Computed values

* (001) orthorhombic BaY3Ru surface in Pmma, #51, 6.6 Å film: HISS density of states within about 0.2 eV of the Fermi energy 1.141 states/eV per atom
* vacancy-ordered double perovskite rubidium hexabromopalladate(IV) in Fm-3m, #225, (110) surface, 14.6 Å film: HISS calculated E_g (direct) 2.119 eV
* CaWO4 in I41/a, (101) surface, 9.5 Å film: r2SCAN calculated E_g (direct) 4.699 eV
* (110) tetragonal Y4ScS4 surface in I4/m, #87, 11.9 Å film: PET-MAD-S 1.6 (machine-learned potential) surface energy 1.11 J/m^2
* LaPdBi2, (101) surface slab, about 8 Å thick (on the ordered crystal's own axes): r2SCAN work function 4.18 eV
* (11-20) rhombohedral In4AlN3P2 surface in R3m, #160, 7.3 Å film: r2SCAN surface energy 0.43 J/m^2
* monoclinic Cs4PdPtTe4 in C2/m, #12: PBEsol (remark: doubtful) relative permittivity ε_r (electronic contribution, averaged over directions) 7.285, long-wavelength index of refraction (isotropic average) 2.699
* hexagonal B6P5N in P-62m, #189: MGGAC electron band mass 0.29 mₑ
* (101) tetragonal MgZr2Au3 surface in P4/mmm, #123, 11.9 Å film: PBEsol work function 4.03 eV
* (001) monoclinic Sc3Te4 surface in C2/m, #12, 18.8 Å film: HSE06 density of states within about 0.2 eV of the Fermi energy 0.385 states/eV per atom
* CaSnN2 in R-3m, (11-20) surface, 13.2 Å film: HSE06 calculated E_g (direct) 1.492 eV; vs expt.: bulk CaSnN2 (R-3m): band gap = 2.3 eV (UV-vis diffuse reflectance)
* (001) orthorhombic NiTi2O5 surface in Cmcm, #63, 4.9 Å film: PBEsol surface energy 1.45 J/m^2